Calculated properties

[DFT (LDA)] TaW (P2/m), Nb_Ta center (next to 2 Ta and 6 W), 1 in 16: density of states within about 0.4 eV of the Fermi level = 0.735 states/eV per atom
[DFT-PBE] InGaAlAs3 (P3m1), Zn_Al center (site 2 of 2), 25% Zn (remark: doubtful): net spin moment of the cell = 0.305 μB, largest spin moment on one atom = 0.065 μB
[DFT-PBE] In2SbAs (P-4m2), (100)-oriented surface, 15.9 Å film: mean distance to the nearest neighbour = 2.745 Å, distance between the film's outermost nuclei = 14.46 Å, shortest distance between two atoms = 2.649 Å
[HSE06@PBE] thallium bismuth disulfide (R-3m), (11-20)-oriented surface, 8.3 Å film: electron affinity = 3.09 eV
[DFT (LDA)] 1T-platinum(IV) selenide (P-3m1), atomically thin sheet, 2 layers: ionization energy = 5.05 eV
[DFT-r2SCAN] HfZr2TiS8, atomically thin sheet: ionization energy = 6.63 eV
[DFT-PBE] InGaN2 (R3m), (11-20) surface, 6.8 Å film: mean distance to the nearest neighbour = 1.963 Å, distance between the film's outermost nuclei = 5.457 Å, shortest distance between two atoms = 1.877 Å
[DFT-PBEsol] RuIn3 (P42/mnm): volume = 22.0 Å³ per atom
[DFT-PBEsol] tetragonal perovskite PbVO3: largest spin moment on one atom = 0.889 μB
[r2SCAN+D3(BJ)] NbWSe4 (P-6m2), Bi substituting for Se (next to 3 Nb), 25% Bi: density of states within about 0.4 eV of the Fermi level = 0.215 states/eV per atom
[PBE+D3] GaBSb2 (P3m1), (11-20)-oriented surface, 7.9 Å film: computed smallest direct gap = 0.789 eV
[DFT-PBE] Ru2CoSn (Fm-3m), (110)-oriented surface, 8.8 Å film: density of states within about 0.2 eV of the Fermi level = 1.602 states/eV per atom, spin polarisation near the Fermi level = -26.74 %, largest spin moment on one atom = 1.915 μB
[DFT-r2SCAN] Y2AlSi2 (Immm): volume = 20.4 Å³ per atom; vs lab value: volume 20.17 Å³/atom (diffraction)
[DFT-PBEsol] HfZr7C5N3 (Cm): computed band gap = 0.00 eV
[DFT-PBEsol] Fe2PtPd (Pmmm), (110) surface, 4.3 Å film: work function = 4.96 eV
[DFT (LDA)] BaFe2PAs (I4mm), (100)-oriented surface, 3.8 Å film: magnetic moment = 0.76 μB per atom